GGA-PBEsol predicts that a neutral yttrium vacancy in yttrium germanide (Y2Ge3) (Immm, No. 71) (in the yttrium-rich limit, using a cell of 25 atoms) has a defect formation energy of 4.06 eV. GGA-PBEsol gives a neutral Sn vacancy (next to 6 Te) in Sn3Ge3STe5 (P1) (24-atom cell) a theoretical largest energy gap near the Fermi level of 0.398 eV and a theoretical electronic gap between occupied and empty levels of 0.000 eV. HSE predicts that silicon-site tin in titanium disilicide (P3212, No. 153) (1 in every 18 substituted) has a substitutional energy of 1.36 eV. r²SCAN predicts that a neutral As vacancy (site 7 of 7) in Ga3Al5PAs7 (Pm) (32-atom cell) has a highest spin moment of any atom of 0.138 μ_B. GGA-PBEsol predicts that a slab model of the (010) surface of copper antimonide (Cu5Sb) (thickness ≈ 8 Å, As substituted for the outermost Sb) has an average nearest-neighbour interatomic distance of 2.466 angstrom, a thickness excluding van der Waals radii of 5.622 angstrom and a distance from a substituent to the closest unsubstituted atom of the slab of 2.440 angstrom. r²SCAN predicts that the Ni-In compound NiIn5 (I4/mcm, No. 140) has a unit-cell edge length a of 7.005 angstrom and a cell parameter along the c axis of 10.85 angstrom. GGA-PBEsol predicts that yttrium rhodium germanide (YRhGe) (Pnma, No. 62) has a volume of 18.2 Å3/atom. r²SCAN predicts that Hf4GePN2 (P-6m2, No. 187) has a unit-cell edge length a of 3.319 angstrom and a cell parameter along the c axis of 12.50 angstrom. GGA-PBEsol predicts that a (110) slab of Ir-Co-Ga compound IrCoGa2 (P4/mmm, No. 123) (d_slab = 8.3 Å) has a density of states within about 0.2 eV of the Fermi energy of 0.613 states/eV per atom, a spin polarisation in the vicinity of the Fermi level of -4.63 % and a highest spin moment of any atom of 0.138 μ_B. PBEsol+DMFT gives ordered Mo0.75W0.25SeS (Cm, No. 8) a theoretical Eg of 0.93 eV. DFT-LDA gives an ultrathin sheet of Sn2CdO2Br2 (C2/m, No. 12) (2 ML) a CBM depth below vacuum of 4.07 eV. HSE predicts that B substituting for C in RbCuC2 (P42/mmc) (1 in 16) has a net magnetic moment of the simulation cell (spin only) of 1 μ_B and a highest spin moment of any atom of 0.193 μ_B. HSE gives carbon-site silicon (next to 2 Mo, 1 Ti and 3 Zr) in zirconium titanium molybdenum carbide (Zr2TiMoC4) (P-1, No. 2) (1 in every 16 substituted) a density of states within about 0.4 eV of the Fermi energy of 0.214 states/eV per atom. HSE gives the neutral tin self-interstitial in ordered Cd2Sn2.5Ge0.5O8 (P-1, No. 2) (pure-element reservoirs, 26-atom supercell) a defect formation energy of 1.12 eV. MACE-MPA-0+D3(BJ) (machine-learned potential) predicts that SnLaBiPbO6 (R3) (remark: doubtful: the cell and its end members may not have kept one structure) has an excess enthalpy over a mechanical mixture of R3 SnBi2PbO6 and R3 SnLa2PbO6 of 5.123 meV atom⁻¹. HSE predicts that the Y-Sc-Pt compound YScPt2 (P21/m, No. 11) has a density of states within about 0.4 eV of the Fermi energy of 0.434 states/eV per atom. HSE gives hafnium-site tungsten in hafnium zirconium niobium nitride (HfZrNbN3) (P-6m2, No. 187) (1 in every 8 substituted) a substitutional energy of 3.41 eV. PET-OMAD-S (machine-learned potential) gives a neutral tin vacancy in Ba-Ag-Sn compound Ba5Ag2Sn (Fmmm, No. 69) (pure-element reservoirs, 32-atom supercell) a defect formation energy of 2.11 eV. HSE gives a neutral Sn vacancy in SrPbSn2O6 (Imm2) (30-atom cell) a theoretical largest energy gap near the Fermi level of 1.382 eV and a theoretical electronic gap between occupied and empty levels of 1.249 eV. PET-OMat-S (machine-learned potential) predicts that the Cu-Co-Pt-Ni compound Cu5CoPt2Ni6 (Cm, No. 8) has a B0 of 179 GPa. LDA (VWN) predicts that a neutral molybdenum-on-titanium antisite (site 1 of 2) in ordered TiW0.5Mo0.5S4 (Pmm2, No. 25) (calculated in a cell of 24 atoms) has a density of states within about 0.4 eV of the Fermi energy of 0.534 states/eV per atom. GGA-PBEsol gives a neutral hafnium vacancy in Hf-Ta-Fe compound HfTaFe4 (F-43m, No. 216) (calculated in a cell of 24 atoms) (remark: doubtful) a net magnetic moment of the simulation cell (spin only) of 22.3 μ_B. HSE gives nickel-site copper in dinickel orthosilicate spinel (1 in every 8 substituted) a substitutional energy of 2.10 eV. r²SCAN predicts that Co2B (I4/mcm) has a density of states within about 0.4 eV of the Fermi energy of 0.645 states/eV per atom, a spin polarisation in the vicinity of the Fermi level of -60.47 % and a highest spin moment of any atom of 1.444 μ_B. When it is measured, the ordered moment is 0.76 μB (tetragonal I4/mcm, for Co, magnetization).